Calculated properties

According to DFT (PBEsol), CaSiF₆ (Fm3̄m) has an isotropic Poisson ratio (VRH) of 0.319, a longitudinal sound speed in the polycrystalline material of 6.567 km/s, a polycrystalline transverse sound velocity of 3.389 km/s and a Debye temperature (elastic) of 455.4 K.
At the GFN1-xTB (tight binding) level, GaN ((112̄0)-plane biaxial strain: -1.6%) shows an E_strain of 4.250 meV per atom and a mean in-plane stress (negative in compression) of -3.333 GPa.
At the PBE+D3 level, CdZnSe2 (P-4m2) (-2% uniaxial strain along [001]) shows a cell volume per atom of 25.7 A^3/atom.
At the DFT (PBEsol) level, SrZn2P2 (P-3m1) shows a calculated bandgap energy of 0.70 eV. Experiment gives it a band gap of 1.7 eV (powder, diffuse reflectance).
At the DFT (PBEsol) level, CdPbF4 (P4/mmm) shows an electron effective mass m* of 0.47 m_0.
According to PET-OMat-S (machine-learned potential), Hf₂NbCN₂ (P3̄m1) has a bulk modulus B0 of 255 GPa.
According to DFT-LDA, face-centered cubic Zr has an average DOS within approximately ±0.2 eV of the Fermi level of 1.363 states/eV per atom, a Fermi velocity averaged over the Fermi surface of 5.341 10⁵ m/s, a polarization-averaged intraband plasma energy of 7.132 eV and a ρ0λ averaged over transport directions of 5.547 10⁻¹⁶ Ω m².
According to optB88-vdW, TaTiMo₂ (P2/m) has an average DOS within approximately ±0.2 eV of the Fermi level of 1.169 states/eV per atom and a Fermi velocity averaged over the Fermi surface of 3.895 10⁵ m/s.